DFT results

hexagonal Al2SeS (P-6m2, hexagonal) (at 4 GPa) was studied in GW (G0W0@PBE), where its calculated band gap equals 1.7 eV.
LiRuP (P-62m) was studied in PBE, where its volume equals 13 Å³/atom.
Within HSE06@PBE, a sheet of CdBr2 (on the lattice of HgBr2) is found to have a calculated band gap of 4.3 eV.
Within PBE, tetragonal TaVSe5 (I4mm, tetragonal) is found to have a density of states within about 0.2 eV of the Fermi level of 0.571 states/eV per atom, a spin polarisation near the Fermi level of 35.41 % and a largest spin moment on one atom of 0.912 μB.
2H Cu3Al martensite ((010) biaxial strain, ε∥ = +1%, ε⊥ = 0) was studied in PBE, where its density of states within about 0.2 eV of the Fermi level equals 0.335 states/eV per atom, its energy relative to the unstrained cell equals 1.973 meV/atom and its mean in-plane stress, positive in tension equals 2.898 GPa.
Within MACE-MPA-0 (machine-learned potential), GaSn11 (Cm) is found to have a lowest optical phonon at the zone centre (negative if imaginary) of 24.50 cm⁻¹.
Within HSE06@PBE, Ca2NI (R-3m) (-3% uniaxial strain along [11-20]) is found to have a calculated smallest direct gap of 3.398 eV.
Within RPBE, rock-salt InN (Fm-3m) (on the lattice of HfN) (remark: without LO-TO splitting) is found to have a top optical phonon of 356 cm-1. Experiment gives InN (F-43m) a highest zone-centre phonon of 457 cm⁻¹ (film, Raman scattering).
Within PBE, orthorhombic CoNiSi2 (Pmn21, orthorhombic) is found to have a density of states within about 0.2 eV of the Fermi level of 0.352 states/eV per atom.
Within PBEsol, monoclinic BiFeTa2O8 (Cm, monoclinic) is found to have a net moment of 0.4 μB/atom.
Within PBEsol, tetragonal CdCoO2 (P-4m2, tetragonal) (ε = +1% along [110], all other strain components zero) is found to have a largest spin moment on one atom of 2.316 μB, an energy relative to the unstrained cell of 0.460 meV/atom and a uniaxial stress, positive in tension of 1.415 GPa.
Within PBE, rhombohedral LiPt2In3 (R3m, rhombohedral) is found to have a volume of 22 Å³/atom.
Within GFN1-xTB (tight binding), monoclinic Ga6AlInP8 (Pm, monoclinic) is found to have a volume of 23 Å³/atom.
Within PBEsol, trigonal TiSnSi2O8 (P3, trigonal) (at 1.5 GPa) is found to have a lattice constant a of 5.168 Å, a lattice constant c of 9.417 Å, a density of 2.674 g/cm³, a mean distance to the nearest neighbour of 1.699 Å, a shortest distance from O to its first shell of neighbours of 1.608 Å and a longest distance from O to its first shell of neighbours of 1.936 Å.
Within r2SCAN, monoclinic Ga2Al2NSb3 (Pm, monoclinic) (remark: doubtful: it includes the strain energy of another functional's geometry) is found to have an energy of formation of -0.1 eV/atom.
hexagonal ZnCo6P4 (P-6m2, hexagonal) was studied in PET-OMat-S (machine-learned potential) (remark: without LO-TO splitting), where its top optical phonon equals 458 cm-1.